First-principles data

HgZnTe2 [P-4m2] by DFT (PBEsol) → ρ 6.984 g/cc, mean NN distance 2.682 Å, cell parameter a 4.431 Å, unit-cell edge length c 6.311 Å, ⟨d⟩ from the Hg site to its 4 NNs 2.802 Å
LaNiAl [#189] by DFT (PBEsol) (remark: doubtful: it includes the strain energy of another functional's geometry) → formation energy per atom -0.48 eV per atom
Ti2AgZn [#123] by MACE-MPA-0 (machine-learned potential) → compression modulus 117 GPa
Cd2SnZnO4 [#6], (001) in-plane biaxial strain of -2.4% by r²SCAN+D3(BJ) → cell parameter a 5.672 Å, lattice constant b 3.338 Å, unit-cell edge length c 6.119 Å, ρ 6.791 g/cc, mean NN distance 2.037 Å, shortest Zn nearest-neighbour distance 1.920 Å
As3Ga3N4Sb2 [#156], at p = 2 GPa by r²SCAN+rVV10 → cell parameter a 3.125 Å, unit-cell edge length c 23.34 Å, ρ 6.169 g/cc, mean NN distance 2.157 Å, longest Sb bond length in the first coordination shell 3.317 Å, volume strain εV -3.977 %
rutile vanadium dioxide by DFT (PBE) → cell parameter a 4.588 Å, unit-cell edge length c 2.843 Å, ρ 4.603 g/cc, mean NN distance 1.925 Å, shortest V nearest-neighbour distance 1.925 Å, longest V bond length in the first coordination shell 1.946 Å; vs measured: a = 4.556, c = 2.86 Å (cell with a = b), density = 4.65 g/cm³ (tetragonal, theoretical density)
FePtPdNi [#160], (10-10) in-plane biaxial strain of +2% by vdW-DF-cx → total magnetic moment per atom 0.99 μB/atom
CaZrP2 [#166] by DFT (PBE) → ρ 3.782 g/cc, mean NN distance 2.723 Å, cell parameter a 3.849 Å, unit-cell edge length c 19.84 Å, ⟨d⟩ from the P site to its 6 NNs 2.773 Å
ZnCrNiO4 [#74] by PBE+U → cell parameter a 5.903 Å, lattice constant b 5.937 Å, unit-cell edge length c 8.475 Å
InAl3O6 [R-3] by DFT (PBEsol) (remark: without LO-TO splitting) → top zone-centre optical mode 684 cm^-1
ThSbTe [#129], (001) in-plane biaxial strain of +1.5% by DFT-LDA → density of states within about 0.2 eV of the Fermi energy 0.450 states/eV per atom
ordered Hf0.5Ti0.5B [#26], (001) plane strained biaxially by -4.5%, remaining dimensions unchanged by DFT (PBEsol) → density of states within about 0.2 eV of the Fermi energy 0.500 states/eV per atom, E_strain 85.75 meV/atom, average in-plane stress (σxx + σyy)/2 (tensile > 0) -28.93 GPa
Pb2Ti2P3F3 [#47] by SevenNet-0 (machine-learned potential) → mean atomic volume 17.6 A^3/atom
wurtzite cadmium selenide [#186] by DFT (PBE) → compression modulus 45 GPa; vs measured: bulk modulus = 53.2 GPa (ultrasonics)
BaHfZn2 [P4/mmm], +2% uniaxial strain along [110] by DFT (PBE) (remark: doubtful) → ⟨vF⟩ 4.077 10⁵ m/s, E_strain 3.120 meV/atom
ordered Sc0.5In0.5N [#12], (001) plane strained biaxially by +1.6%, remaining dimensions unchanged by DFT (PBE) (remark: doubtful) → E_strain 7.694 meV/atom
TiS2 (titanium disulfide) [#164], fixed TiSe2 cell by optB88-vdW (remark: without LO-TO splitting) → top zone-centre optical mode 311 cm^-1
ordered W0.5Mo0.5N [#156], (10-10) in-plane biaxial strain of -3% by DFT (r2SCAN) (remark: doubtful: the k-mesh, or the interpolation on it, may be too coarse) → ⟨vF⟩ 3.475 10⁵ m/s
ordered Ba0.5Ca0.5HfO3 [#123], fixed BaSrHf2O6 cell by rev-vdW-DF2 (remark: doubtful) → orientationally averaged effective hole mass (harmonic average) 1.266 m_0
Pt (platinum) [#225] by DFT (PBE) → mean atomic volume 15.6 A^3/atom; vs measured: volume = 15.09 Å³/atom (diffraction)
NaAg2Br2I [#156], (11-20) in-plane biaxial strain of +3% by HSE06@PBE → computed VBM–CBM gap 2.31 eV
alpha-germanium selenide, (100) in-plane biaxial strain of -2.4% by rev-vdW-DF2 → E_strain 9.404 meV/atom, average in-plane stress (σxx + σyy)/2 (tensile > 0) -2.759 GPa
ScBi2FeO6 [R3] by DFT (PBE) (remark: doubtful) → electron effective mass m* 3.73 m_0
TaW3S6Te2 [#156], uniaxial strain ∥ [1-100]: -0.75% by PBE+D3(BJ) → mean atomic volume 19.0 A^3/atom